Computed values

Formula & Symmetry & Case & Theory & Remark & Result & experiment \\
\hline
Ca3Ag3AsP2 & P3 & - & DFT-LDA & doubtful: it includes the strain energy of another functional's geometry & E − E(P-62m order, 67% unlike pairs) 1.704 meV atom⁻¹ & - \\
GaAl5P6 & Cm & under biaxial strain of +2% in the (100) plane & PET-MAD-S 1.6 (machine-learned potential) & - & strain energy per atom 6.217 meV atom⁻¹; average in-plane stress (tensile positive) 2.358 GPa & - \\
PtNi3GeSi3 & Pm & under biaxial strain of +1% in the (010) plane & DFT (PBE) & - & lattice parameter along the a axis 5.396 angstrom; lattice parameter b 3.405 angstrom; cell length c 5.895 angstrom; theoretical density 8.097 g/cc; avg. NN distance rNN 2.350 angstrom; shortest Pt nearest-neighbour distance 2.391 angstrom & - \\
wurtzite aluminium antimonide & P63mc & under biaxial strain of -1.2% in the (11-20) plane & DFT (PBE) & - & strain energy per atom 2.885 meV atom⁻¹; average in-plane stress (tensile positive) -1.255 GPa & - \\
SnPbSi4Ge6 & Pm & under biaxial strain of -3% in the (010) plane & PET-OMat-S (machine-learned potential) & - & volume 24 Å³ per atom & - \\
Re3Co3Pt2 & Amm2 & - & PET-OMat-S (machine-learned potential) & - & volume 14 Å³ per atom & - \\
PdAuSn8 & C222 & +1.5% [010] uniaxial strain & DFT-LDA & - & lattice parameter along the a axis 6.373 angstrom; lattice parameter b 11.61 angstrom; cell length c 6.404 angstrom; theoretical density 8.779 g/cc; avg. NN distance rNN 2.776 angstrom; shortest Pd nearest-neighbour distance 2.768 angstrom & - \\
CrMnP2O8 & P21/m & - & PBE+U & - & ΔHf -2.5 eV per atom & - \\
tetragonal potassium metaniobate & - & under biaxial strain of +0.75% in the (001) plane & DFT (PBE) & - & volume 14 Å³ per atom & unstrained KNbO3 (P4mm): volume 12.98 Å³/atom (diffraction) \\
CdZnS2 & P3m1 & +3% [11-20] uniaxial strain & PET-OMAD-S (machine-learned potential) & - & strain energy per atom 3.673 meV atom⁻¹; longitudinal stress in uniaxial tension (+) or compression (−) 1.783 GPa & - \\
Si7Ge & Cm & - & DFT (PBEsol) & doubtful: the gap is so narrow that the bands may be inverted & mh* (harmonic average over directions) 0.241 m_0 & - \\
Pb3CGe2 & P3m1 & - & PET-OMat-S (machine-learned potential) & - & lowest zone-center optical phonon frequency (negative if imaginary) 24.42 cm⁻¹ & - \\